First-principles data

GGA-PBEsol gives RhNiCuAl3 (space group Amm2, orthorhombic) a mean atomic volume of 13 Å³/atom. r²SCAN gives Ga3Al3PAs5 (space group P3m1, trigonal) a mean atomic volume of 23 Å³/atom. GGA-PBEsol gives TaNb3N4 (space group P-6m2) (-1.5% uniaxial strain along [0001]) a mean atomic volume of 11 Å³/atom. r2SCAN+rVV10 predicts that W2MoReTe8 (space group Pmm2, orthorhombic) has a mean atomic volume of 26 Å³/atom. MEAM (force field) predicts that MnFe2Co (space group C2/m, monoclinic) (uniaxial strain ε = -1.2% along [100]) has a mean atomic volume of 12 Å³/atom. revPBE+D3(BJ) predicts that Al3GaP4 (space group P-43m) has a mean atomic volume of 20 Å³/atom. PET-OMat-S (machine-learned potential) gives GaAl5P5Sb (space group Cm, monoclinic) a mean atomic volume of 22 Å³/atom. GGA-PBEsol predicts that Fe2AsO5 (space group Imma, orthorhombic) has a mean atomic volume of 12 Å³/atom. GGA-PBE gives Hf2Ti3N5 (space group R-3m, rhombohedral) (uniaxial strain ε = -0.5% along [0001]) a mean atomic volume of 10 Å³/atom. MACE-MPA-0 (machine-learned potential) predicts that ZrPtP2Cl2 (space group P2/m, monoclinic) has a mean atomic volume of 21 Å³/atom. rSCAN predicts that w-AlN has a mean atomic volume of 10 Å³/atom. In experiments on it, the volume is 10.43 Å³/atom (diffraction). r²SCAN predicts that W3MoO12 (space group I4mm, tetragonal) (uniaxial strain ε = -0.8% along [110]) has a mean atomic volume of 14 Å³/atom. GFN1-xTB (tight binding) gives CoNiSi4 (space group R-3m, rhombohedral) (uniaxial strain ε = +2% along [11-20]) a mean atomic volume of 14 Å³/atom. rigid-ion Morse (force field) gives MgZnO2 (space group C2) (-0.75% uniaxial strain along [010]) a mean atomic volume of 12 Å³/atom. PET-OMat-S (machine-learned potential) predicts that Mn3Co3Ga2N2 (space group Pmmm, orthorhombic) has a mean atomic volume of 11 Å³/atom. SevenNet-l3i5 (machine-learned potential) gives α-GaPO4 (space group P3121) (at 4 GPa) a mean atomic volume of 12 Å³/atom. As measured, GaPO4 (P3121) at ambient pressure has a volume of 12.74 Å³/atom (293 K, diffraction). PET-OMat-S (machine-learned potential) predicts that RbCuScN2 (space group P-4m2) has a mean atomic volume of 19 Å³/atom. vdW-DF-C09 predicts that MgSn5O6 (space group P4mm) has a mean atomic volume of 17 Å³/atom. r²SCAN predicts that Si3C2Ge (space group Cm, monoclinic) ((001)-plane biaxial strain: -0.75%) has a mean atomic volume of 13 Å³/atom. PBE+U predicts that Li2MnP2O7 (space group C2/c, monoclinic) has a mean atomic volume of 13 Å³/atom. Measurements on Li2MnP2O7 (P21/c) find a volume of 11.08 Å³/atom (295 K, diffraction). rev-vdW-DF2 predicts that ε-GaTe has a mean atomic volume of 31 Å³/atom. Experiment gives GaTe (C2/m) a volume of 29.94 Å³/atom (diffraction). GFN1-xTB (tight binding) gives InB3N2As2 (space group R3m, rhombohedral) (pressure: 4 GPa) a mean atomic volume of 12 Å³/atom. GGA-PBEsol gives PtSTe (space group Cm) (+1.5% uniaxial strain along [010]) a mean atomic volume of 22 Å³/atom. GGA-PBEsol predicts that Fe4PtNi3 (space group C2/m, monoclinic) ((001)-plane biaxial strain: +1%) has a mean atomic volume of 12 Å³/atom. GGA-PBEsol gives SnGe4C (space group P3m1, trigonal) a mean atomic volume of 21 Å³/atom. PBE+rVV10L predicts that CuPt-ordered In2AsSb (space group R3m) has a mean atomic volume of 32 Å³/atom. r²SCAN gives W3Mo2 (space group C2/m, monoclinic) ((001)-plane biaxial strain: +0.8%) a mean atomic volume of 16 Å³/atom. GGA-PBE gives Pb3HfSn2O9 (space group P4/mmm, tetragonal) a mean atomic volume of 14 Å³/atom. GGA-PBEsol gives InGaNSb (space group R3m, rhombohedral) ((10-10)-plane biaxial strain: +2.4%) a mean atomic volume of 22 Å³/atom. GGA-PBEsol predicts that WFe (space group Cmmm, orthorhombic) has a mean atomic volume of 13 Å³/atom. SevenNet-l3i5 (machine-learned potential) gives KAuRe2O8 (space group I-4, tetragonal) a mean atomic volume of 17 Å³/atom. LAK predicts that Al3PAs2 (space group I-4m2, tetragonal) has a mean atomic volume of 23 Å³/atom.